Al$_3$P$_2$As (I-4m2), biaxial ε$_∥$ = +1.5%, (001) plane by HSE06 -> calculated VBM–CBM gap 2.07 eV
RhPTe (P2$_1$3) by PBEsol+DMFT -> calculated VBM–CBM gap 0.87 eV
ordered PbSe$_{0.75}$Te$_{0.25}$ (Imm2) by PBEsol -> mass density 6.854 g/cm³, average nearest-neighbor distance ⟨d$_{NN}$⟩ 2.959 angstrom, a 4.793 angstrom, cell length b 12.44 angstrom, cell length c 9.702 angstrom, average Pb-site bond length (4 nearest neighbors) 3.025 angstrom
ZrP$_2$O$_6$F$_2$ (P-3m1), biaxial ε$_∥$ = +2%, (0001) plane by B3LYP -> calculated VBM–CBM gap 6.04 eV
SrSnHgO$_2$Br$_2$ (Cm) by PBEsol (remark: doubtful) -> directional harmonic mean hole mass ⟨1/m$_h$*⟩⁻¹ 1.491 m0
cubic BAs (F-43m), under uniaxial strain of +1% in the [001] direction by WC -> calculated VBM–CBM gap 1.01 eV; vs experiment: unstrained BAs (cubic, F-43m): band gap = 1.81 eV
MgLa$_2$SiO$_6$ (C2/m) by PBEsol -> static k value 24.7
Pd$_9$Cd$_2$In (P-3m1) by r2SCAN -> mean atomic volume 15.9 A^3/atom
YScC (P2/m) by r2SCAN -> mean atomic volume 20.5 A^3/atom
Ca$_4$Fe (Pm-3m) by LDA (remark: doubtful: it includes the strain energy of another functional's geometry) -> enthalpy of formation 0.37 eV atom⁻¹
InAl2NAs2 (P3m1), -1.5% biaxial strain in the (0001) plane by r2SCANh (remark: doubtful: the k-mesh, or the interpolation on it, may be too coarse) -> calculated minimum vertical band gap 0.211 eV
NaBiTi$_2$O$_6$ (P4mm) by PBE0 -> calculated VBM–CBM gap 4.67 eV; vs experiment: Bi0.5Na0.5TiO3 (rhombohedral perovskite, R3c): band gap = 3.3 eV
Ti$_2$CuIn (P4/mmm), constrained to the Ti$_2$PdIn lattice by HSE06 -> DOS within ~0.2 eV of E$_F$ 0.444 states/eV per atom, spin polarization near the Fermi level 15.45 %
CdGa$_3$ (P4/mmm) by PBEsol -> bulk modulus B 60 GPa
Rb$_2$CaF$_4$ (I4/mmm) by r2SCAN+D3(BJ) -> lowest ω$_{opt}$(Γ) (< 0 if imaginary) 58.38 1/cm, relative permittivity ε$_r$ (electronic contribution, averaged over directions) 2.038, direction-averaged n(0) 1.428, extraordinary minus ordinary refractive index 0.006
AlBN$_2$ (Cm), biaxial ε$_∥$ = +1%, (010) plane by rev-vdW-DF2 -> mean atomic volume 8.9 A^3/atom